* Pb3LaTe4 (#221): PET-OMAD-S (machine-learned potential) average volume per atom 34 Å³ per atom
* MoNbTaP3 (#156): DFT-r2SCAN ΔHf -0.9 eV atom⁻¹
* TaO (#221): DFT-PBEsol average volume per atom 12 Å³ per atom; vs experiment: TaO (Fm-3m): volume = 10.81 Å³/atom (diffraction)
* ordered Si0.5Ge0.5 (#51): GW (G0W0 from PBE) calculated lowest direct band-gap energy E_dir 1.076 eV
* Rb2CsCl3 (#164): DFT-PBEsol static εr 8
* zinc-blende CdTe (#216), -1.5% isotropic strain within the (110) plane: DFT-PBEsol bulk modulus B 45 GPa; vs experiment: unstrained CdTe (F-43m): bulk modulus = 42.1 GPa
* Ga3Ag2 (#164): PET-OMat-S (machine-learned potential) C44 6.33 GPa, νH 0.439, polycrystalline longitudinal sound velocity 3.242 km s⁻¹, shear sound speed (polycrystalline) 1.070 km s⁻¹, ΘD (elastic) 134.9 K
* marcasite-type RuSb2: DFT-PBEsol average volume per atom 21 Å³ per atom; vs experiment: volume = 21.05 Å³/atom (diffraction)
* B2 MgLa (Pm-3m), +2% uniaxial strain along [001]: DFT (LDA) (remark: without LO-TO splitting) highest phonon wavenumber at q = 0 (without LO–TO splitting) 208 cm⁻¹
* Ga3BAs4 (#215): PET-OMAD-S (machine-learned potential) Voigt–Reuss–Hill shear modulus 42.34 GPa, Hill Young's modulus EH 106.8 GPa, maximum zone-centre phonon frequency ω_max of the modelled cell 511.6 cm⁻¹, GaAs–BAs mixing energy (F-43m endmembers as reference) 103.1 meV/atom, νH 0.262, Vickers hardness HV from an empirical formula 6.393 GPa
* zinc-blende BP, pressure: 6 GPa: DFT-PBEsol cell length a 4.471 Å, density 3.105 g/cm³, average nearest-neighbor distance 1.936 Å, minimum first-shell distance around B 1.936 Å, longest center-to-vertex distance in the B coordination polyhedron 1.936 Å, volume strain εV -3.277 %; vs experiment: BP (cubic, F-43m) at ambient pressure: density = 2.97 g/cm³; BP (zinc blende, F-43m) at ambient pressure: a = 4.537 Å
* MoBeO4 (#216): PET-OMat-S (machine-learned potential) (remark: without LO-TO splitting) highest phonon wavenumber at q = 0 (without LO–TO splitting) 987 cm⁻¹
* hcp Cd: DFT-PBEsol room-temperature resistivity 10 micro-ohm cm; vs experiment: resistivity = 6.83 μΩ cm (273 K)
* MgZnO2 (P-4m2): GW (G0W0 from PBE) calculated energy band gap 3.8 eV; vs experiment: MgZnO2 (alloy, P63mc): band gap = 4.5 eV (film)
* w-BN (#186): rev-vdW-DF2 bulk modulus B 375 GPa; vs experiment: bulk modulus = 400 GPa (wurtzite, 300 K)
* 6H-SiC (#186), uniaxial strain ε = +1.5% along [0001]: DFT-PBEsol cell length a 3.074 Å, lattice parameter c 15.33 Å, density 3.184 g/cm³, average nearest-neighbor distance 1.889 Å, minimum first-shell distance around C 1.888 Å, longest center-to-vertex distance in the C coordination polyhedron 1.914 Å; vs experiment: unstrained SiC (α (6H), P63mc): density = 3.2 g/cm³; unstrained SiC (α, hexagonal, P63mc): a = 3.08, c = 15.11 Å (300 K)
* ZnBeS2 (#156): DFT-PBEsol (remark: without LO-TO splitting) highest phonon wavenumber at q = 0 (without LO–TO splitting) 565 cm⁻¹
* PtRh (#123): DFT-r2SCAN mean density of states in a window of roughly ±0.4 eV centred on EF 1.540 states/eV per atom
* α-Ta2C (#164), pressure: 3 GPa: MACE-MPA-0 (machine-learned potential) average volume per atom 14 Å³ per atom; vs experiment: Ta2C (P-3m1) at ambient pressure: volume = 13.77 Å³/atom (293 K, diffraction)
* C15 Ni2Lu: PET-OMAD-S (machine-learned potential) average volume per atom 14 Å³ per atom; vs experiment: volume = 14.69 Å³/atom (diffraction)
* Cu3ZnBe2 (#164): DFT-PBEsol density 7.194 g/cm³, average nearest-neighbor distance 2.340 Å, cell length a 3.881 Å, lattice parameter c 4.848 Å, mean bond length at the Be site for 8-fold coordination 2.373 Å, mean bond length at the Zn site for 8-fold coordination 2.449 Å
* B2 RuHf: PBE+SOC (remark: doubtful) average Fermi velocity 6.218 10⁵ m/s
* potarite (HgPd): DFT-r2SCAN mean density of states in a window of roughly ±0.2 eV centred on EF 0.256 states/eV per atom, average Fermi velocity 10.43 10⁵ m/s, Voigt–Reuss–Hill shear modulus 32.79 GPa, Hill Young's modulus EH 90.73 GPa, C11 168.6 GPa, C12 99.63 GPa
* Li3Sb (Fm-3m), -1.6% uniaxial strain along [110]: mBJ calculated lowest direct band-gap energy E_dir 3.102 eV; vs experiment: Li3Sb (Fm-3m): smallest direct gap = 3.1 eV (film, optical)